Calculated properties

compound, symmetry, system, theory, result, experimental value
hexagonal diamond Si, -, +1% strain applied along the [0001] axis, HSE12, theoretical bandgap energy 1.28 eV, "unstrained Si (4-layer polytype, P63/mmc): band gap = 1.2 eV (optical transmission)"
MgHgO2, R-3m, -, r2SCAN, formation energy -1.70 eV atom⁻¹, -